orthorhombic Nb₃AuAl₃ intermetallic (Cmcm) by r2SCAN, from the Fermi surface → average plasma frequency ωp 2.88 eV
orthorhombic SrZnGa intermetallic (Imm2) by r2SCAN, from the Fermi surface → average plasma frequency ωp 3.40 eV
cubic Mg₃Zr₃N (magnesium zirconium nitride) (Fd3̄m) by r2SCAN, from the Fermi surface → average plasma frequency ωp 1.62 eV
cubic RaRhP (radium rhodium phosphide) (P2₁3) by r2SCAN, from the Fermi surface → average plasma frequency ωp 2.26 eV
cubic Ga₃Ge (gallium germanide) (Fm3̄m) by r2SCAN, from the Fermi surface → average plasma frequency ωp 11.92 eV
ZrTa2N (P4/nmm) by r2SCAN+rVV10, from the Fermi surface → average plasma frequency ωp 4.61 eV
tetragonal Zr₄NbC₅ (zirconium niobium carbide) (I4/mmm) by r2SCAN, from the Fermi surface → average plasma frequency ωp 4.28 eV
orthorhombic Ta₃AlC (tantalum aluminum carbide) (Cmcm) by r2SCAN+rVV10, from the Fermi surface → average plasma frequency ωp 3.63 eV
rhombohedral Ti₂W₂C₃ (titanium tungsten carbide) (R3̄m) by r2SCAN, from the Fermi surface → average plasma frequency ωp 4.79 eV
orthorhombic Pd₂Se₃ (palladium selenide) (Pbcn) by r2SCAN+rVV10, from the Fermi surface → average plasma frequency ωp 3.26 eV
orthorhombic Ba₂Pd intermetallic (Pnma) by r2SCAN+rVV10, from the Fermi surface → average plasma frequency ωp 2.15 eV
cubic V₃Sb (vanadium antimonide) (Pm3̄m) by r2SCAN, from the Fermi surface → average plasma frequency ωp 2.59 eV
Ti2ZnIn (P4/mmm) by r2SCAN, from the Fermi surface → average plasma frequency ωp 3.46 eV
cubic SrVO₃ (Pm3̄m) by r2SCAN, from the Fermi surface → average plasma frequency ωp 3.27 eV [experiment: SrVO3 (Pm-3m): plasma energy = 2.42 eV (film, Drude fit to infrared ellipsometry)]
tetragonal Ti₂NbBi intermetallic (P4/mmm) by r2SCAN, from the Fermi surface → average plasma frequency ωp 3.87 eV
orthorhombic Y₄CoGa₃ intermetallic (Pmm2) by r2SCAN, from the Fermi surface → average plasma frequency ωp 2.62 eV
tetragonal CaPt₃Ge (calcium platinum germanide) (P4mm) by r2SCAN+rVV10, from the Fermi surface → average plasma frequency ωp 4.54 eV
LiSb4Te7 (P-3m1) by r2SCAN, from the Fermi surface → average plasma frequency ωp 1.83 eV
NiCo2S4 (Fd-3m) by r2SCAN, from the Fermi surface → average plasma frequency ωp 2.75 eV
tetragonal Sr₂TaNb₄O₉ (strontium tantalum niobium oxide) (P4/mmm) by r2SCAN, from the Fermi surface → average plasma frequency ωp 3.03 eV
ZrMo2N (P4/nmm) by r2SCAN, from the Fermi surface → average plasma frequency ωp 4.15 eV
rhombohedral Sc₂Ni₃Si (scandium nickel silicide) (R3̄m) by r2SCAN, from the Fermi surface → average plasma frequency ωp 4.50 eV
monoclinic NaHf₃S₆ (sodium hafnium sulfide) (C2/m) by r2SCAN+rVV10, from the Fermi surface → average plasma frequency ωp 2.76 eV
orthorhombic LuNiAl₂ intermetallic (Cmcm) by r2SCAN, from the Fermi surface → average plasma frequency ωp 4.19 eV